{"compound": "RuB2", "space_group": "Pmmn", "method": "r2SCAN meta-GGA", "shear modulus [GPa]": 181, "Young's modulus [GPa]": 451, "measured": "Young's modulus = 366 GPa (polycrystal, nanoindentation)"}